First-principles data

At the anisotropic Eliashberg theory in PBEsol level, Mo5Re3 in P-4m2 shows a superconducting transition temperature from anisotropic Eliashberg theory of 16.2 K.
According to anisotropic Eliashberg theory in PBEsol, NaPdH$_3$ in Pm-3m has a superconducting transition temperature from anisotropic Eliashberg theory of 0.0 K.
According to anisotropic Eliashberg theory in PBEsol, full-Heusler LiRhGa$_2$ has a superconducting transition temperature from anisotropic Eliashberg theory of 3.7 K. When it is measured, the superconducting temperature is 2.4 K (by heat capacity and magnetic susceptibility, on a polycrystal).
According to anisotropic Eliashberg theory in PBEsol, rhenium triboride in P-6m2 has a superconducting transition temperature from anisotropic Eliashberg theory of 0.0 K.